First-principles data

crystal & symmetry & case & observed & theory & remark & result \\
\hline
Ni-Ag compound Ni$_7$Ag & Fm-3m, no. 225 & - & - & PBEsol & - & elastic constant C44 129.5 GPa; largest spin moment on one atom 0.641 μB; Poisson's ratio (Hill average) 0.314; longitudinal speed of sound in a polycrystal 5.825 km/s; transverse speed of sound in a polycrystal 3.035 km/s; elastic Debye temperature 452.2 K \\
indium copper selenide (InCuSe) & R-3m, no. 166 & - & - & HSE06 & doubtful: the average over energy may be far from the value at the Fermi level itself, and can even change the other way & density of states within about 0.4 eV of the Fermi level 0.131 states/eV per atom \\
PuAl3 & Pm-3m & +4.5% biaxial strain in the (001) plane, other dimensions held & - & PBEsol & - & density of states within about 0.4 eV of the Fermi level 1.213 states/eV per atom; mean in-plane stress, positive in tension 7.474 GPa \\
lead chromium fluoride (PbCrF$_6$) & I4/mmm, no. 139 & cell parameters taken from PbMoF$_6$ & - & PBEsol & - & longitudinal speed of sound in a polycrystal 3.903 km/s; transverse speed of sound in a polycrystal 2.009 km/s; elastic Debye temperature 245.2 K \\
β-gallium(II) sulfide & - & pressure: 4 GPa & GaS (P63/mmc) at ambient pressure: smallest direct gap = 3.05 eV & TASK & - & calculated smallest direct gap 3.060 eV \\
Ta3NbW2Cu2 & Pmm2 & - & - & HSE12s & - & calculated band gap 0.00 eV \\
Cu3Au-type InNi$_3$ & - & under +1.8% shear between [110] and [001] & - & HISS & - & magnetic moment 0.61 μB per atom \\
hafnium nitride (HfN) & P6$_3$/mmc, no. 194 & under uniaxial strain of -0.75% in the [0001] direction & - & LDA & doubtful & mean Fermi velocity 4.984 10⁵ m/s \\
Pb3CdSeTe3 & Cm & +3% biaxial strain in the (001) plane & - & v2-sregTM & - & calculated smallest direct gap 1.166 eV \\
Au-Bi compound AuBi & P6$_3$/mmc, no. 194 & - & - & optB88-vdW & - & density of states within about 0.2 eV of the Fermi level 0.426 states/eV per atom \\
Pt-Co-Ni compound PtCo$_2$Ni$_9$ & P4/mmm, no. 123 & pressure: 4 GPa & - & MACE-MPA-0 (machine-learned potential) & - & elastic constant C44 143.0 GPa; Poisson's ratio (Hill average) 0.307; longitudinal speed of sound in a polycrystal 6.131 km/s; transverse speed of sound in a polycrystal 3.236 km/s; elastic Debye temperature 481.3 K \\
Zr-Rh compound Zr$_3$Rh & Pm-3n, no. 223 & cell parameters taken from Nb$_3$Rh & - & PET-OMat-S (machine-learned potential) & - & shear modulus (Hill average) 40.26 GPa; Young's modulus (Hill average) 113.9 GPa; elastic constant C11 335.0 GPa; elastic constant C12 164.9 GPa; elastic constant C44 23.13 GPa; Poisson's ratio (Hill average) 0.414 \\
lithium rhodium hydride (Li$_3$RhH$_6$) & C2/m, no. 12 & - & - & MS2 & - & electron effective mass 1.00 electron masses \\
sodium chromium hydride (Na$_3$CrH$_6$) & C2/m, no. 12 & under biaxial strain of -1% in the (001) plane & - & PBEsol+DMFT & - & largest lasting moment of a d shell in the paramagnet 3.282 μB; largest instantaneous moment of a d shell 3.458 μB \\
Ni-Ag-Cu-Al compound Ni$_2$AgCu$_2$Al$_5$ & C2/m, no. 12 & under biaxial strain of +1.2% in the (010) plane & - & PBEsol & doubtful & energy relative to the unstrained cell 2.833 meV/atom \\
zinc metavanadate (ZnV$_2$O$_6$) & Amm2, no. 38 & - & - & PBEsol & - & formation energy -2.05 eV per atom \\
Ag3Sn2 & C2/m & - & - & PBEsol & - & density of states within about 0.2 eV of the Fermi level 0.329 states/eV per atom \\
C$_6$H$_{12}$N$_2$S$_4$ & P-1, no. 2 & - & - & rVV10 & doubtful & hole mass (harmonic mean over directions) 1.885 m_e \\
GdRhGa & Cmcm & - & - & PBEsol & - & volume 18.9 Å³ per atom \\
N$_2$OTi$_3$ & C2/m, no. 12 & cell parameters taken from Ti$_3$C$_2$O & - & HSE12s & - & calculated band gap 0.00 eV \\
francium potassium bromide (Fr$_3$KBr$_4$) & Cmmm, no. 65 & under uniaxial strain of +1.5% in the [010] direction & - & HSE06 & - & longest distance from K to its first shell of neighbours 3.555 Å; mean transverse strain -0.202 % \\
Ni-Cu compound Ni$_5$Cu & P-6m2, no. 187 & under biaxial strain of -1.5% in the (0001) plane & - & SevenNet-l3i5 (machine-learned potential) & - & energy relative to the unstrained cell 5.775 meV/atom; mean in-plane stress, positive in tension -5.841 GPa \\
zirconium cobalt germanide (ZrCo$_2$Ge$_3$) & I4/mmm, no. 139 & under biaxial strain of -1% in the (001) plane & - & PBEsol & - & density of states within about 0.4 eV of the Fermi level 0.643 states/eV per atom; energy relative to the unstrained cell 2.448 meV/atom; mean in-plane stress, positive in tension -2.428 GPa \\
C$_4$Ge$_2$Pb$_3$Sn$_3$ & Pmm2, no. 25 & - & - & PBEsol & - & lattice constant a 3.824 Å; lattice constant b 3.900 Å; lattice constant c 16.89 Å; density 7.721 g/cm³; mean distance to the nearest neighbour 2.345 Å \\